| Compound | Space group | Method | Result | measured |
|---|---|---|---|---|
| MgZn3Te4 | I-42m | GW (G0W0@r2SCAN) | calculated electronic band gap 2.84 eV | MgZn3Te4 (alloy, F-43m): band gap = 2.4 eV (UV-vis-NIR transmittance) |
| Sr$_{3}$Au$_{2}$P$_{4}$ | C2/m | r2SCAN | reflectivity at 450 nm 36 %; reflectivity at 550 nm 37 %; reflectivity at 633 nm 40 %; reflectivity at 650 nm 41 % | - |